Simulation summary

Calculations on CsCl-type LiPd with optB88-vdW yield a volume per atom of 13.3 Å³/atom. Measurements on it find a volume of 13.19 Å³/atom (diffraction).
Calculations on ZnCsI₃ (Cmc2₁, orthorhombic) with HSE06 yield a theoretical bandgap energy of 4.23 eV.
Calculations on Ga₂InN₂As (Imm2, orthorhombic) (biaxially strained by +0.75% in the (001) plane) with PBEsol (remark: without LO-TO splitting) yield an ω_max(Γ) of 519 cm-1.
Calculations on Cu₄Ni (I4/m, tetragonal) ((001) biaxial strain, ε_∥ = +2.4%, ε_⊥ = 0) with PET-OMAD-S (machine-learned potential) yield a strain energy of 13.03 meV per atom and an average of the two in-plane principal stresses (tension taken as positive) of 7.447 GPa.